First-principles data

According to SevenNet-l3i5 (machine-learned potential), Cd3Mg3TeS3Se2 in Cm has a bulk modulus of 46 GPa.

According to PET-OMAD-S (machine-learned potential), Al5SiS4 in I4/m has a bulk modulus of 60 GPa.

At the PBEsol level, Ti4CrMoPt2 in P4/mmm shows a bulk modulus of 200 GPa.

At the HSE06 level, V2PdCu in P4/mmm shows a bulk modulus of 198 GPa.

At the PET-OMAD-S (machine-learned potential) level, CaGa2Se2Te2 in Cccm shows a bulk modulus of 32 GPa.

At the r²SCAN level, CoSnBr6 in R-3 shows a bulk modulus of 28 GPa.

According to PBEsol+D3, BS in P-3m1 has a bulk modulus of 63 GPa. In the lab, BS (rhombohedral r-BS, R-3m) shows a bulk modulus of 42.2 GPa (powder, 300 K, synchrotron X-ray diffraction in diamond anvil cell).

At the PET-OMat-S (machine-learned potential) level, Ca2CuRh3 in R-3m shows a bulk modulus of 107 GPa.

According to r²SCAN, ordered NbW0.2Mo0.8 in P4/mmm has a bulk modulus of 228 GPa.

At the SevenNet-l3i5+D3(BJ) (machine-learned potential) level, Rb2LaInO4 in P2/m shows a bulk modulus of 76 GPa.

According to LDA, pyrite-type IrSe2 has a bulk modulus of 158 GPa.

According to r²SCAN, CoNi2Ga3 in P4/mmm has a bulk modulus of 184 GPa.

At the PBEsol level, V3Re2Al in P4/mmm shows a bulk modulus of 227 GPa.

According to MACE-MPA-0 (machine-learned potential), PtIrNi2Al4 in Pmm2 has a bulk modulus of 194 GPa.

At the PET-OMAD-S (machine-learned potential) level, ordered Mg0.25Cd0.5Zn0.25Te in P3m1 shows a bulk modulus of 40 GPa.

At the SevenNet-l3i5+D3(BJ) (machine-learned potential) level, C14H20AgF12N2O2 in P2/c shows a bulk modulus of 7 GPa.

At the r²SCAN level, CaPbCu4O6 in P21/m (remark: doubtful: the k-mesh, or the interpolation on it, may be too coarse) shows a bulk modulus of 68 GPa.

According to r2SCAN+rVV10, SnSb in R3m has a bulk modulus of 29 GPa.

At the PBEsol level, double perovskite Ba2CdWO6 in Fm-3m shows a bulk modulus of 134 GPa.

At the rigid-ion Morse (force field) level, Sr4Sn3O10 in I4/mmm shows a bulk modulus of 133 GPa.

At the SevenNet-0 (machine-learned potential) level, V4Ir4Zn3Cu in I4mm shows a bulk modulus of 196 GPa.

According to MACE-MPA-0 (machine-learned potential), rock salt LaN has a bulk modulus of 124 GPa. Experiment gives it a bulk modulus of 135 GPa (rocksalt (B1), powder, 300 K, high-pressure XRD).

At the r²SCAN level, NbRuCoGa in F-43m (in the unit cell of NbRuCoAl) shows a bulk modulus of 218 GPa.

According to r²SCAN, Tl4Bi3Sb in I4/mmm has a bulk modulus of 40 GPa.